Simulation summary

HSEsol predicts that AuCuK2Cl6 (P-1) has a calculated least direct gap of 1.42 eV, a calculated band gap with spin-orbit coupling of 1.43 eV, a density of 3.46 g/cm³ and an energy above competing phases of 31 meV/atom.
HSE06+D3 predicts that BiSeI (P3m1) has a formation energy of -0.45 eV/atom. Experiment gives BiSeI (Pnma) a formation enthalpy of -102.4 kJ/mol (powder, 298 K, EMF with an ionic-liquid electrolyte).
r2SCAN predicts that PtFe3 (Fm-3m) has a density of 11.59 g/cm³, an energy above competing phases of 26 meV/atom, a cohesive energy of 5.10 eV/atom and a states at Fermi level of 0.58 per eV per atom.
r²SCAN+U gives Mn2K3RbF12 (P-4m2) a density of 3.24 g/cm³ and an energy above competing phases of 6 meV/atom.
r2SCAN predicts that Be4FeTi (P-6m2) has a magnetic moment of 0.00 μB/atom.
r²SCAN+rVV10 gives Si2H5O(OH) (P21) a magnetic moment of 0.00 μB/atom.
r2SCAN predicts that Mn2ThP2 (I4/mmm) has a volume of 17.1 Å³/atom.
r2SCAN gives AuCaP (P6_3/mmc) a volume of 20.8 Å³/atom. In experiments on it, the volume is 20.47 Å³/atom (diffraction).
r2SCAN gives ZrHfO4 (Pc) a bulk modulus of 214 GPa.
r2SCAN predicts that SnAuCs2 (I-42m) has a magnetic moment of 0.00 μB/atom.
PBE predicts that AgMg7 (Im-3m) has a formation energy of -0.02 eV/atom.
vdW-DF-cx predicts that BaMg4SnSb2 (R-3m) has a density of 4.19 g/cm³ and an energy above competing phases of -1 meV/atom.